| Compound | Space group | System | Functional | Remark | Result | expt. |
|---|---|---|---|---|---|---|
| K₃PS₂Se₂ | Fmm2, orthorhombic | - | PET-OMAD-S (machine-learned potential) | - | shear modulus (Hill average) 8.10 GPa; Young's modulus (Hill average) 21.09 GPa | - |
| FeGeSi | Fmmm, orthorhombic | +1.5% isotropic strain within the (001) plane | MACE-MPA-0 (machine-learned potential) | - | volume 13.7 Å³ per atom | - |
| AlVAs2Br2 | I-4m2 | +2% biaxial strain in the (001) plane | DFT (PBEsol) | doubtful | density of states within about 0.2 eV of the Fermi level 1.036 states/eV per atom; energy relative to the unstrained cell 8.313 meV/atom; mean in-plane stress, positive in tension 2.730 GPa | - |
| Be3Cd4SeTe6 | Cm | - | DFT (PBEsol) | - | hole mass (harmonic mean over directions) 0.268 m_e | - |
| cadmium selenite | Pnma, orthorhombic | (010) in-plane biaxial strain of +2.4%, no out-of-plane cell relaxation | DFT (PBEsol) | - | mean distance to the nearest neighbour 1.847 Å; shortest distance from Se to its first shell of neighbours 1.733 Å; longest distance from Se to its first shell of neighbours 1.742 Å | - |
| nickel disilicide | Fm-3m, cubic | - | DFT (PBEsol) | - | elastic constant C44 75.66 GPa | - |
| silver | - | - | rev-vdW-DF2 | - | volume 17.2 Å³ per atom | volume 16.87 Å³/atom (diffraction) |
| AgAsClFe | R3m, rhombohedral | at the lattice parameters of AgNiAsCl | DFT (PBEsol) | - | mean distance to the nearest neighbour 2.391 Å; mean distance from the Fe site to its 6 nearest neighbours 2.396 Å | - |
| W4S7Se | P3m1 | +2.4% biaxial strain in the (0001) plane, other dimensions held | PET-OMat-S+D3(BJ) (machine-learned potential) | - | energy relative to the unstrained cell 16.95 meV/atom; mean in-plane stress, positive in tension 6.077 GPa | - |
| GeHfSi₃Ti | C2, monoclinic | - | PET-OMat-S (machine-learned potential) | - | formation energy -0.45 eV per atom | - |
| Zr4S5Se3 | P3m1 | - | hybrid DFT (HSE06) | - | theoretical band gap 0.69 eV | - |
| B₃N₄Sb | C2/m, monoclinic | - | rev-vdW-DF2 | - | formation energy -0.66 eV per atom | - |
| Be2Os | P63/mmc | on the lattice of Be2Fe | PW91 | - | theoretical band gap 0.00 eV | unstrained Be2Os (P63/mmc): band gap 0 eV (a metal, no gap) |
| ScPO4 | I-4 | +2.4% biaxial strain in the (001) plane, other dimensions held | DFT (PBE) | doubtful | mean electron effective mass 8.06 electron masses | - |
| In₃PSb₂ | Imm2, orthorhombic | uniaxial [100] strain of +1.5% | DFT (PBEsol) | - | lattice constant a 4.525 Å; lattice constant b 13.38 Å; lattice constant c 6.238 Å; density 5.443 g/cm³; mean distance to the nearest neighbour 2.649 Å; shortest distance from Sb to its first shell of neighbours 2.807 Å | - |
| silver indium telluride | P-4m2, tetragonal | pressurized to 0.5 GPa | PET-MAD-S 1.6 (machine-learned potential) | without LO-TO splitting | highest zone-center phonon frequency 174 cm⁻¹ | AgInTe2 (I-42d) at ambient pressure: highest zone-centre phonon 168 cm⁻¹ (far-infrared reflectivity) |